{"compound": "LiCaPb2", "space_group": "F-43m", "system": "on the lattice of LiCaIn2", "method": "PW91", "density of states within about 0.2 eV of the Fermi level [states/eV per atom]": 0.403, "mean Fermi velocity [10⁵ m/s]": 6.085}
{"compound": "rhombohedral CdFeC2O6", "space_group": "R-3", "system": "in the CaCdC2O6 lattice", "method": "HSE", "largest spin moment on one atom [μB]": 3.737}
{"compound": "rhombohedral TaNbC2", "space_group": "R-3m", "method": "GGA-PBEsol", "volume [Å³/atom]": 11.0}
{"compound": "Li2CoOF3", "space_group": "C2/m", "method": "PBE+U", "formation energy [eV/atom]": -2.53}
{"compound": "cubic niobium nitride", "space_group": "Fm-3m", "method": "PET-OMat-S (machine-learned potential)", "longitudinal speed of sound in a polycrystal [km/s]": 6.673, "transverse speed of sound in a polycrystal [km/s]": 2.893, "elastic Debye temperature [K]": 436.7, "lab value": "Debye temperature = 363 K (calorimetric, heat capacity); NbN (hexagonal epsilon-NbN, P63/mmc): longitudinal speed of sound = 8.77 km/s (ceramic, 300 K, ultrasonic interferometry), transverse speed of sound = 4.91 km/s (ceramic, 300 K, ultrasonic interferometry)"}
{"compound": "monoclinic K2Ti7Mn2O19", "space_group": "C2/m", "method": "PBE+U", "lattice constant a [Å]": 12.52, "lattice constant b [Å]": 3.839, "lattice constant c [Å]": 15.70, "β of the conventional cell [°]": 104.0}
{"compound": "tetragonal strontium lanthanum aluminate", "space_group": "I4mm", "method": "GW (G0W0@PBE)", "calculated band gap [eV]": 5.09}
{"compound": "monoclinic WMo7Ir5Pt3", "space_group": "Pm", "method": "GGA-PBE", "density of states within about 0.4 eV of the Fermi level [states/eV per atom]": 0.593}
{"compound": "trigonal Pb3S2Se", "space_group": "P-3m1", "system": "-1.6% isotropic strain within the (0001) plane", "method": "PET-MAD-S 1.6 (machine-learned potential)", "energy relative to the unstrained cell [meV/atom]": 3.022, "mean in-plane stress, positive in tension [GPa]": -1.097}
{"compound": "alpha-MoSi2", "space_group": "I4/mmm", "method": "SCAN", "volume [Å³/atom]": 13.3, "lab value": "volume = 13.42 Å³/atom (diffraction)"}
{"compound": "rhombohedral Sr3Mn10O17", "space_group": "R-3m", "method": "PBE+U", "largest spin moment on one atom [μB]": 4.480}
{"compound": "rock-salt indium nitride", "space_group": "Fm-3m", "method": "GGA-PBE", "volume [Å³/atom]": 13.0, "lab value": "InN (P63mc): volume = 15.39 Å³/atom (diffraction)"}
{"compound": "cubic BaTiO3", "space_group": "Pm-3m", "method": "GGA-PBE", "remark": "without LO-TO splitting", "highest zone-center phonon [cm-1]": 453, "lab value": "BaTiO3 (tetragonal perovskite, P4mm): highest zone-centre phonon = 520 cm⁻¹ (powder, 300 K, Raman spectroscopy)"}
{"compound": "Li7BiO6", "space_group": "R3", "method": "PET-OMAD-S (machine-learned potential)", "elastic constant C44 [GPa]": 61.18, "Poisson's ratio (Hill average)": 0.218, "longitudinal speed of sound in a polycrystal [km/s]": 6.079, "transverse speed of sound in a polycrystal [km/s]": 3.651, "elastic Debye temperature [K]": 561.3}
{"compound": "CuPt-ordered In2PAs", "space_group": "R3m", "method": "GGA-PBEsol", "elastic constant C44 [GPa]": 25.20, "Poisson's ratio (Hill average)": 0.293, "Vickers hardness (empirical estimate) [GPa]": 4.319, "longitudinal speed of sound in a polycrystal [km/s]": 4.338, "transverse speed of sound in a polycrystal [km/s]": 2.346, "elastic Debye temperature [K]": 260.5}
{"compound": "ScBiO2Se", "space_group": "I4mm", "method": "MACE-MPA-0 (machine-learned potential)", "lowest optical phonon at the zone centre (negative if imaginary) [cm⁻¹]": 37.83}
{"compound": "trigonal SiSn", "space_group": "P3m1", "system": "-1.5% isotropic strain within the (0001) plane", "method": "WC", "calculated band gap [eV]": 0.00}
{"compound": "hexagonal WMoRu6", "space_group": "P-6m2", "method": "MACE-MPA-0 (machine-learned potential)", "formation energy [eV/atom]": -0.07}
{"compound": "baddeleyite-type TaNO", "method": "GGA-PBE", "calculated band gap [eV]": 1.96, "lab value": "band gap = 2.5 eV"}
{"compound": "tetragonal Sr2NbSnO6", "space_group": "P4/mmm", "method": "GGA-PBEsol", "density of states within about 0.2 eV of the Fermi level [states/eV per atom]": 0.313}
{"compound": "Na3Cr4Co5O16", "space_group": "P1", "method": "PBE+U", "magnetic moment [μB/atom]": 0.50}
{"compound": "tetragonal Li3AgCl3Br", "space_group": "I4mm", "system": "-2% axial strain in the [110] direction", "method": "GGA-PBE", "energy relative to the unstrained cell [meV/atom]": 1.027, "uniaxial stress, positive in tension [GPa]": -0.828}
{"compound": "orthorhombic TaVP2", "space_group": "Imm2", "method": "SCAN", "remark": "doubtful", "density of states within about 0.2 eV of the Fermi level [states/eV per atom]": 0.216}
{"compound": "monoclinic Cd4SSeTe2", "space_group": "Pm", "method": "Stillinger-Weber (force field)", "lowest optical phonon at the zone centre (negative if imaginary) [cm⁻¹]": 58.25}